Formula, Space group, Case, Method, Remark, top zone-centre optical mode [cm-1], observed
CoCl2 (cobalt chloride), -, "sheet, -0.75% uniaxial strain along the shortest lattice vector", GGA-PBEsol, without LO-TO splitting, 267, -
ordered In0.25Ga0.75Te0.25Se0.75, P3m1, -, r2SCAN+D4, without LO-TO splitting, 296, -
ordered PdGe0.25Si0.75, Pm, -, PET-OMat-S (machine-learned potential), without LO-TO splitting, 352, -
Ti2NbRu3, P4/mmm, -, GGA-PBEsol, without LO-TO splitting, 325, -
TiTaRuCo5, Pmm2, -, MACE-MPA-0 (machine-learned potential), without LO-TO splitting, 252, -
CuAu-ordered Al0.5Ga0.5As, -, -, LDA, without LO-TO splitting, 374, -
Al2PSb, R3m, at 4 GPa, GGA-PBEsol, without LO-TO splitting, 441, -
InKNa2F6, Fm-3m, -, PET-MAD-S 1.6 (machine-learned potential), without LO-TO splitting, 550, -
Ge7C, Pmn21, -, PET-OMAD-S (machine-learned potential), without LO-TO splitting, 545, -
cubic Rb2SiF6, Fm-3m, -, GGA-PBE, without LO-TO splitting, 686, "highest zone-centre phonon 732 cm⁻¹ (powder, infrared absorption in Nujol mull)"
Na4BN2Cl, P4/mmm, -, GGA-PBEsol, without LO-TO splitting, 1629, -
SnZrBa2O6, Fm-3m, +2.4% [001]/[110] shear strain, r²SCAN, without LO-TO splitting, 776, -